Simulation summary

inverse perovskite Ca3SnO / DFT-LDA / atomic volume: 21 Å³ per atom [lab value: volume = 22.59 Å³/atom (diffraction)]
Ag-Pd-Sn compound Ag2PdSn (P4/mmm, no. 123) / r2SCAN meta-GGA / DOS near EF (about ±0.4 eV): 0.373 states/eV per atom / largest normal-mode wavenumber at the simulation cell's Brillouin-zone center: 174.7 cm^-1
Cu2Al2SeSTe2 (C2) / DFT-LDA / atomic volume: 22 Å³ per atom
Hf-Ni-Al compound Hf2NiAl (Pmm2, no. 25) / HSE06 hybrid DFT / DOS near EF (about ±0.2 eV): 0.561 states/eV per atom / average electron speed at the Fermi level: 3.386 10⁵ m/s / Hill-averaged shear modulus GH: 44.02 GPa / aggregate Young's modulus Y (VRH): 117.8 GPa / VRH Poisson's ratio: 0.338 / polycrystalline longitudinal sound velocity: 4.152 km s⁻¹
Ca-Ag-In compound Ca2AgIn (P4/mmm, no. 123) / r2SCAN meta-GGA / atomic volume: 27 Å³ per atom
Ti2Cu4Ni2B (titanium copper nickel boride) (I4/mmm, no. 139) / PBEsol+DMFT / largest persistent d-electron local moment in the paramagnet: 0.488 μB / largest unscreened (instantaneous) d-shell local moment: 1.704 μB / quasiparticle mass enhancement factor m*/mb: 1.341
Sc-Zr-Rh-Cu compound ScZrRhCu (F-43m, no. 216) / PET-OMAD-S (machine-learned potential) / formation energy per atom: -0.6 eV/atom
Nb-Pt-Al compound Nb2PtAl3 (Cmmm, no. 65), under biaxial strain of -1% in the (001) plane / r²SCAN+rVV10 / DOS near EF (about ±0.2 eV): 0.284 states/eV per atom
HfTa2C3 (hafnium tantalum carbide) (P-3m1, no. 164) / MACE-MPA-0 (machine-learned potential) / compression modulus: 280 GPa
Hf2SnSe4Te2 (P3m1, no. 156) / r²SCAN+D3(BJ) / DOS near EF (about ±0.2 eV): 0.142 states/eV per atom
ZrTaZn (Imma) / DFT-LDA / formation energy per atom: -0.1 eV/atom
HgZn3SSe3 (P3m1, no. 156) / r2SCAN meta-GGA / softest optical mode frequency at q = 0 (negative if unstable): 24.39 cm^-1
V-Au-Al compound VAuAl (P6_3/mmc, no. 194) / HSE06 hybrid DFT (remark: not the ground state) / single-crystal elastic constant C13: 58.44 GPa / single-crystal elastic constant C33: 191.9 GPa / single-crystal elastic constant C44: 46.38 GPa / largest single-site spin moment (m_max): 2.547 μB / VRH Poisson's ratio: 0.279 / polycrystalline longitudinal sound velocity: 4.723 km s⁻¹
BiIn3S2Te4 (R3m, no. 160) / rVV10 / softest optical mode frequency at q = 0 (negative if unstable): -39.81 cm^-1
rhombohedral Sb (R-3m, no. 166), +3.38% [1-100]/[0001] shear strain / DFT-LDA (remark: without LO-TO splitting) / highest-frequency Γ mode without LO–TO splitting: 147 cm^-1 [lab value: Sb (R-3m): highest zone-centre phonon = 150 cm⁻¹ (at room temperature, by Raman spectroscopy, on crystalline antimony of 99.999% purity)]
ZrScInAl (I4/mmm) / MS-B86bl / formation energy per atom: -0.4 eV/atom
Hf-Ti-Mo-Cu compound HfTiMoCu (P4mm, no. 99) / PET-OMat-S (machine-learned potential) (remark: without LO-TO splitting) / highest-frequency Γ mode without LO–TO splitting: 268 cm^-1
In2Ga6Se7S (P3m1, no. 156), under biaxial strain of +0.5% in the (0001) plane / CAM-B3LYP / theoretical lowest direct band-gap energy E_dir: 3.839 eV
ordered Sn0.125Si0.875 (Cm, no. 8), under biaxial strain of -1.6% in the (001) plane / optB86b-vdW (remark: doubtful: the gap is so narrow that the bands may be crossed or inverted) / theoretical lowest direct band-gap energy E_dir: 0.564 eV
Y2SeH4 (R-3m), on the lattice of Y2SH4 / HSE06 hybrid DFT / theoretical band gap Eg: 2.0 eV
ZrV2CuN (zirconium vanadium copper nitride) (P4/mmm, no. 123) / PET-OMAD-S (machine-learned potential) / formation energy per atom: -0.6 eV/atom
Hg-Ag compound Hg2Ag3 (C2/m, no. 12) / r²SCAN+D3(BJ)+SOC / DOS near EF (about ±0.2 eV): 0.256 states/eV per atom
BeZnTe2 (beryllium zinc telluride) (P-4m2, no. 115), uniaxial [001] strain of -0.75% / r2SCAN meta-GGA / theoretical band gap Eg: 2.1 eV
Cd3Hg2STe4 (R3m, no. 160) / r2SCAN meta-GGA / theoretical band gap Eg: 0.2 eV
TaFeCoSi (tantalum iron cobalt silicide) (F-43m, no. 216) / GGA-PBEsol / total magnetic moment per atom: 0.5 μB per atom
TiSi2Se6 (P-31m, no. 162) / DFT-LDA / atomic volume: 20 Å³ per atom
ZrSe (zirconium selenide) (P4/nmm, no. 129) / rVV10 / atomic volume: 21 Å³ per atom
GaSb-I, +1.2% [001]/[110] shear strain / HSE06 hybrid DFT / theoretical band gap Eg: 0.8 eV [lab value: unstrained GaSb (zinc-blende, F-43m): band gap = 0.68 eV (direct)]
MgCd4Se5 (I-4m2) / PET-OMAD-S (machine-learned potential) / single-crystal elastic constant C44: 20.68 GPa / VRH Poisson's ratio: 0.371 / polycrystalline longitudinal sound velocity: 3.627 km s⁻¹ / speed of sound (shear waves, polycrystal): 1.641 km s⁻¹ / Debye characteristic temperature from elastic data: 182.0 K
Cs3AuC4N4 (R3c, no. 161) / vdW-DF-cx / theoretical lowest direct band-gap energy E_dir: 4.135 eV
In2PbBr2I2 (C2/m), +2.4% biaxial strain in the (100) plane, other dimensions held / GGA-PBEsol / strain energy per atom: 4.728 meV atom⁻¹ / average in-plane normal stress (+ tensile, − compressive): 0.799 GPa
Na4Au2PAs (Amm2, no. 38) / GGA-PBEsol / softest optical mode frequency at q = 0 (negative if unstable): 47.54 cm^-1